Q: What does r²SCAN+D3(BJ)-ATM give for monoclinic SSeW (#6) (under biaxial strain of -3.6% in the (001) plane) (remark: without LO-TO splitting)?
A: The highest Γ-point phonon frequency is 440 cm^-1.
Experimentally, SSeW (P3m1) has a highest zone-centre phonon of 422 cm⁻¹ (film, 1 layer, 10 K, Raman).

Q: What does DFT (PBE) give for rhombohedral InN4Sc3 (#166) (under biaxial strain of +0.8% in the (0001) plane)?
A: The strain along the (0001) plane normal is -0.377 %.

Task: estimate the GFN1-xTB (tight binding) result for orthorhombic Si11Sn (#21) (under biaxial strain of -0.8% in the (001) plane).
Answer: N(E) within ~0.4 eV of E_F 0.504 states/eV per atom, strain energy 1.810 meV atom⁻¹ and direction-averaged in-plane stress σ_ip (positive for tension) -2.086 GPa

Q: What does AM05 give for orthorhombic SiSn (#69) (under biaxial strain of -3.6% in the (010) plane)?
A: The V/N is 27.6 Å3/atom.